Simulation summary

formula & symmetry & system & experimental value & method & calculated widest gap near the Fermi level [eV] & calculated gap between filled and empty levels [eV] \\
\hline
Mo$_{2}$SeTe$_{3}$ & P3m1 & - & - & B3LYP & 1.518 & 1.518 \\
MgZn$_{5}$Se$_{3}$Te$_{3}$ & P3m1 & neutral native selenium interstitial (Se$_{i}$), 36-atom supercell & - & HSE06@PBE & 1.379 & 1.379 \\
chalcopyrite magnesium silicon arsenide & - & neutral native silicon interstitial (Si$_{i}$), 32-atom supercell & undoped MgSiAs2 (I-42d): optical gap = 1.83 eV (at an unstated temperature) & SCAN & 1.044 & 1.044 \\
BiSi$_{31}$ & P1 & - & - & GFN1-xTB (tight binding) & 0.281 & 0.000 \\
Mg$_{2}$SnSiN$_{4}$ & I$\bar{4}$ & neutral silicon on the tin site (Si$_{Sn}$), 32-atom supercell & - & HSE06+D3(BJ) & 3.573 & 3.573 \\
CaPdF6 & R-3 & La substituting for Ca, 1 in 4 & - & GGA-PBEsol & 1.555 & 0.000 \\
zinc oxide & - & neutral oxygen-site vacancy (V$_{O}$), 36-atom supercell & undoped ZnO (P63mc): band gap = 3.2 eV (300 K) & DFT-LDA & 1.476 & 1.476 \\
MgIn2S4 & I41/amd & - & - & SCAN & 2.190 & 2.190 \\